Simulation summary

Formula & Symmetry & Case & Functional & V/N [Å³/atom] & measured \\
\hline
Zr7Au & P4/mmm & - & mBEEF & 21.5 & - \\
AlPO4 & P21 & - & DFT (PBEsol) & 15.8 & AlPO4 (P3221): volume 12.88 Å³/atom (298 K, diffraction) \\
RbScGeCl6 & #149 & - & DFT (LDA) & 28.5 & - \\
TaNbAg & #129 & - & r²SCAN+SOC & 17.7 & - \\
GaB & #160 & - & hybrid DFT (HSE06) & 12.2 & - \\
PbSe2 & #58 & - & DFT (PBEsol) & 30.9 & - \\
Ti5MoCo4 & #123 & ε_biax = +0.75% in the (110) plane & DFT (r2SCAN) & 13.5 & - \\
CdSc3N & #221 & - & TM & 17.7 & - \\
TaNbCo3Ag & #160 & - & hybrid DFT (HSE06) & 13.8 & - \\
Ni3Sn & #139 & ε_biax = -2% in the (110) plane & r²SCAN+rVV10 & 12.2 & unstrained Ni3Sn (Fm-3m): volume 13.37 Å³/atom (diffraction) \\
Y4BNS2 & #10 & - & hybrid DFT (HSE06) & 19.0 & - \\
TaRhP & #189 & - & DFT (r2SCAN) & 14.2 & - \\